Calculated properties

Mg3PAs (Cmme) was studied in GGA-PBE, where its volume equals 23 Å³ per atom. Within PET-OMat-S (machine-learned potential), IrRu (R-3m) is found to have a volume of 14 Å³ per atom. ordered Sn0.625Ge0.375 (P-43m) ((001) plane strained biaxially by +1.2%) was studied in GFN1-xTB (tight binding), where its volume equals 30 Å³ per atom. Sn2Pb5S5Se2 (R3m) ((10-10) plane strained biaxially by +3%) was studied in GGA-PBE, where its volume equals 28 Å³ per atom. In6As (R-3m) was studied in GGA-PBE, where its volume equals 34 Å³ per atom. Experiment gives B6O (R-3m) a volume of 7.37 Å³/atom (diffraction). B6O (R-3m) was studied in GGA-PBEsol, where its volume equals 7 Å³ per atom. Within GGA-PBE, GaIn2N2As (P3m1) is found to have a volume of 18 Å³ per atom. Within GGA-PBE, PdNiGe2 (Pmn21) (-0.5% uniaxial strain along [001]) is found to have a volume of 15 Å³ per atom. Measurements on unstrained Cr2NaK3O8 (P-3m1) find a volume of 15.96 Å³/atom (diffraction). Within SevenNet-l3i5 (machine-learned potential), trigonal Cr2NaK3O8 (uniaxial strain ∥ [0001]: -1%) is found to have a volume of 17 Å³ per atom. Mo2WGeSi5 (Cm) was studied in MACE-MPA-0 (machine-learned potential), where its volume equals 14 Å³ per atom. Nb3Ag2S6Te (Amm2) ((001) plane strained biaxially by +1.5%) was studied in PET-OMAD-S (machine-learned potential), where its volume equals 19 Å³ per atom. Within GGA-PBE, ordered PtGe0.5Si0.5 (Pmc21) ((001) plane strained biaxially by +1.5%) is found to have a volume of 16 Å³ per atom. As measured, unstrained AlFe (Pm-3m) has a volume of 12.32 Å³/atom (diffraction). AlFe (Pm-3m) ((001) plane strained biaxially by +2.4%) was studied in DFT-LDA, where its volume equals 11 Å³ per atom. In experiments on TaN (P-6m2), the volume is 10.78 Å³/atom (diffraction). WC-type TaN was studied in GGA-PBE, where its volume equals 11 Å³ per atom. Within PBE+D3(BJ), InB7N8 (Cmm2) is found to have a volume of 10 Å³ per atom. Within PET-MAD-S 1.6 (machine-learned potential), Ta2Se3 (P21/m) is found to have a volume of 20 Å³ per atom. Within AM05, Mg2C (Fm-3m) is found to have a volume of 13 Å³ per atom. ordered Al0.75Ga0.25N (Pm-3m) (at 9 GPa) was studied in PET-OMat-S (machine-learned potential), where its volume equals 8 Å³ per atom. Within GGA-PBEsol, AgNi (Cmmm) is found to have a volume of 14 Å³ per atom. Pb2TeS (R-3m) was studied in r²SCAN, where its volume equals 31 Å³ per atom. Within GGA-PBE, PtPdNi2 (P4mm) is found to have a volume of 13 Å³ per atom. ordered W0.5Mo0.5Se2 (Pmmn) was studied in r²SCAN+D3(BJ)-ATM, where its volume equals 21 Å³ per atom. Fe4Y2Ba6O15 (C2) was studied in PBE+U, where its volume equals 17 Å³ per atom. Within MACE-MPA-0 (machine-learned potential), Sn6CO (P312) (remark: doubtful: it relaxed to a cell whose proportions differ from the given one's by over 8%) is found to have a volume of 22 Å³ per atom.